calcium disilicide (I4₁/amd, No. 141)
functional: PBEsol
formation energy: -0.42 eV atom⁻¹
observed: CaSi2 (R-3m): formation enthalpy -151.04 kJ/mol

ScAgCuGa (F4̄3m, No. 216)
functional: PET-MAD-S 1.6 (machine-learned potential)
G_Hill: 31.63 GPa
Hill Young's modulus EH: 85.64 GPa
C11: 119.5 GPa
C12: 86.71 GPa
C44: 49.06 GPa
highest Γ-point phonon frequency of the simulation cell: 233.2 cm⁻¹

TiNbC (P3̄m1, No. 164), (2,2) superlattice
functional: r²SCAN+SOC
density of states N(E) averaged over approximately EF ± 0.4 eV: 0.733 states/eV per atom

ZrNb2N (P4/nmm)
functional: LAK
density of states N(E) averaged over approximately EF ± 0.4 eV: 0.763 states/eV per atom

KRbInCuCl₆ (F4̄3m, No. 216), (1,1) superlattice
functional: PBEsol
formation energy: -1.38 eV atom⁻¹

ordered NaCuBr₀.₅Cl₀.₅I (P3m1, No. 156), (1,1) superlattice
functional: HSE06
V/N: 30.7 Å³/atom

Sc₃SiS₂ (Immm, No. 71)
functional: r²SCAN
density of states N(E) averaged over approximately EF ± 0.4 eV: 0.309 states/eV per atom

ordered Al₀.₅Ga₀.₅N (P3m1, No. 156), (1,1) superlattice
functional: PBEsol
B0: 196 GPa

2H-SiC (P63mc)
functional: PBEsol
C44: 150.0 GPa
polycrystalline Poisson's ratio ν (Hill average): 0.174
Vickers hardness HV from an empirical formula: 27.88 GPa
longitudinal sound velocity vl (polycrystalline): 12.07 km s⁻¹
transverse wave speed cT in a polycrystalline solid: 7.579 km s⁻¹
Debye temperature from elastic constants: 1140 K
observed: SiC (3C, F-43m): Debye temperature 1200 K (quoted as acoustic-phonon Debye temperature, approximate); SiC (phase not stated): Poisson's ratio 0.17 (dense ceramic), hardness 2500 kgf/mm², longitudinal speed of sound 12099 m/s (ceramic), transverse speed of sound 7.27 km/s (approximate)

rock-salt magnesium monoxide
functional: PBEsol
B0: 158 GPa
observed: bulk modulus 160 GPa (NaCl-type cubic, powder, 300 K, synchrotron XRD in diamond-anvil cell)

cubic LaAlO3 (Pm-3m)
functional: PBEsol
formation energy: -3.45 eV atom⁻¹
observed: La2Al2O6 (R-3c): formation enthalpy -3588 kJ/mol (298 K)

MnFePt₂Ni₄ (P4̄m2, No. 115), (1,1) superlattice
functional: r²SCAN
total magnetic moment per atom: 1.31 Bohr magnetons per atom

lanthanum orthotantalate (Cmc2₁, No. 36)
functional: r²SCAN
calculated energy band gap: 3.84 eV

MnCr (Pm3̄m, No. 221), (1,1) superlattice
functional: PBEsol
density of states N(E) averaged over approximately EF ± 0.4 eV: 1.569 states/eV per atom
spin polarization near EF: 10.39 %
largest on-site spin moment: 0.386 Bohr magnetons

LaMnGa (P4/nmm, No. 129)
functional: PBEsol
total magnetic moment per atom: 0.82 Bohr magnetons per atom

InSnCu₂ (P6̄m2, No. 187), (1,1) superlattice
functional: PET-OMAD-S (machine-learned potential)
B0: 84 GPa

InSn (P3̄m1, No. 164), (4,4) superlattice
functional: PBEsol
V/N: 25.9 Å³/atom

ordered Mo₀.₅W₀.₅ (P4/nmm, No. 129), (4,4) superlattice
functional: r²SCAN
density of states N(E) averaged over approximately EF ± 0.4 eV: 0.525 states/eV per atom
polycrystalline Poisson's ratio ν (Hill average): 0.302
longitudinal sound velocity vl (polycrystalline): 5.688 km s⁻¹
transverse wave speed cT in a polycrystalline solid: 3.028 km s⁻¹
Debye temperature from elastic constants: 401.7 K

Nb₃Rh (Pm3̄n, No. 223)
functional: HSE06
V/N: 16.8 Å³/atom
observed: volume 16.73 Å³/atom (diffraction)

tetragonal copper cadmium germanium selenide
functional: HSE06
calculated energy band gap: 0.96 eV
observed: band gap 1.29 eV (300 K)

sodium metaniobate (P4mm, No. 99)
functional: MACE-MPA-0 (machine-learned potential)
V/N: 13.2 Å³/atom
observed: NaNbO3 (Pbcm): volume 11.88 Å³/atom (diffraction)

AlB2-type tungsten diboride (P6/mmm, No. 191)
functional: r²SCAN
density ρ: 13.00 g/cm3
mean nearest-neighbour (NN) spacing: 1.961 Å
cell length a: 3.006 Å
unit-cell parameter c: 3.354 Å
average nearest-neighbor distance around W (CN = 12): 2.413 Å
observed: a = 3.02, c = 3.05 Å (AlB2 type); WB2 (hexagonal): density 12.75 g/cm³

Ti₄ZnGaN₂ (P3̄m1, No. 164), (2,2) superlattice
functional: SOGGA
V/N: 12.6 Å³/atom

Cr₂TiTe₂Se₂ (P2₁/m, No. 11), (2,2) superlattice
functional: PET-OMat-S (machine-learned potential)
formation energy: -0.51 eV atom⁻¹